CsNaMg2As2 in P4mm
functional: PET-MAD-S 1.6 (machine-learned potential)
atomic volume: 28.8 Å³/atom

Fr2Rb4IBr5 in C2/m
functional: GGA-PBEsol
atomic volume: 44.4 Å³/atom

tetragonal silicon disulfide in I-42d, #122
functional: LDA
atomic volume: 20.7 Å³/atom
lab value: volume = 21.34 Å³/atom (diffraction)

MgZr2Au in P4mm, #99
functional: WC
atomic volume: 20.5 Å³/atom

La4Pt4SbAs3 in Imm2, #44
functional: r²SCAN
atomic volume: 23.3 Å³/atom

Zn2GaNO2 in Cmc2_1, #36
functional: GGA-PBEsol
atomic volume: 11.7 Å³/atom

Sn2S5 in C2/m, #12
functional: HSE
atomic volume: 28.2 Å³/atom

KF2H in P6_3/mmc, #194
functional: GGA-PBEsol
atomic volume: 16.9 Å³/atom
lab value: KF2H (I4/mcm): volume = 13.68 Å³/atom (diffraction)

antiperovskite Ti3InN
functional: MS-B86bl
atomic volume: 14.7 Å³/atom

1T-platinum disulfide, under biaxial strain of +1.5% in the (10-10) plane
functional: SevenNet-l3i5+D3(BJ) (machine-learned potential)
atomic volume: 18.0 Å³/atom
lab value: unstrained PtS2 (P-3m1): volume = 18.26 Å³/atom (diffraction)

beta-diniobium nitride
functional: r²SCAN
atomic volume: 13.5 Å³/atom

Ca3Sb2S4Te2 in R-3m, #166
functional: rVV10
atomic volume: 26.9 Å³/atom

silica (SiO2) in C2, #5, uniaxial strain ε = +1.5% along [100]
functional: GGA-PBEsol
atomic volume: 17.3 Å³/atom
lab value: unstrained SiO2 (P3221): volume = 12.58 Å³/atom (298 K, diffraction)

half-Heusler HfRhAs in F-43m, #216
functional: mBEEF
atomic volume: 17.9 Å³/atom

TaVIr10 in C2/m, #12
functional: mBEEF
atomic volume: 13.8 Å³/atom

lithium peroxide (LiO) in P4_2/mnm, #136, under biaxial strain of -2% in the (001) plane
functional: PBEsol+D3(BJ)
remark: doubtful: it relaxed to a cell whose proportions differ from the given one's by over 8%
atomic volume: 9.0 Å³/atom
lab value: unstrained LiO (P63/mmc): volume = 8.37 Å³/atom (diffraction)

CdZn3TeS3 in Amm2
functional: GGA-PBEsol
atomic volume: 22.6 Å³/atom

germanium disulfide (GeS2) in Ibam, #72
functional: HISS
remark: doubtful: it relaxed to a cell whose proportions differ from the given one's by over 8%
atomic volume: 31.9 Å³/atom
lab value: GeS2 (I-42d): volume = 22.88 Å³/atom (diffraction)

zinc-blende cobalt mononitride, under 3 GPa pressure
functional: vdW-DF
atomic volume: 9.9 Å³/atom

alpha-TiPt, uniaxial strain ε = +3% along [001]
functional: PET-OMat-S (machine-learned potential)
atomic volume: 15.9 Å³/atom
lab value: unstrained TiPt (Pm-3m): volume = 16.26 Å³/atom (diffraction)

Ba3In4O9 in R-3, #148
functional: GGA-PBEsol
atomic volume: 15.3 Å³/atom

LaBiCu2O2Te2 in P4mm
functional: GGA-PBEsol
atomic volume: 19.3 Å³/atom

Ni2In-type calcium hydride in P6_3/mmc, #194, unrelaxed symmetry: Cmcm
functional: LDA
atomic volume: 10.2 Å³/atom
lab value: CaH2 (Pnma): volume = 12.23 Å³/atom (293 K, diffraction)

NiCu2Sn in Amm2
functional: PET-OMat-S (machine-learned potential)
atomic volume: 13.8 Å³/atom
lab value: NiCu2Sn (Fm-3m): volume = 13.26 Å³/atom (diffraction)